DFT results

| crystal | space group | case | experiment | method | remark | result |
|---|---|---|---|---|---|---|
| ilmenite NiTiO₃ | R-3 | - | volume = 10.08 Å³/atom (diffraction) | DFT (PBE) | - | atomic volume 10.2 Å3/atom |
| rock-salt PbTe | Fm-3m | - | band gap = 0.31 eV (cubic, 298 K) | WC | - | computed band gap 0.73 eV |
| InGaSe₂ | - | freestanding sheet, +3.2% uniaxial strain along the shortest lattice vector, other dimensions fixed | - | DFT (PBEsol) | doubtful | conduction band minimum below the vacuum level 4.43 eV |
| monoclinic La₂GeSiO₇ | Cm | - | - | HSEsol | - | computed minimum vertical band gap 6.026 eV |